Calculated properties

crystal; symmetry; system; functional; remark; result; expt.
La3Li3Bi4; I-43d; -; HSE06 hybrid DFT; -; calculated bandgap energy 0.6 eV; -
C15 ZrCo2; -; +1% isotropic strain within the (001) plane; r2SCAN-L; -; cell volume per atom 14 Å^3/atom; unstrained ZrCo2 (Fd-3m): volume = 13.89 Å³/atom (diffraction)
Sc3Pt2Ag; P4/mmm; -; HSE06 hybrid DFT; -; calculated bandgap energy 0.0 eV; -
Ir3Fe3Cu2; Cmmm; -; HSE06 hybrid DFT; doubtful; cell volume per atom 13 Å^3/atom; -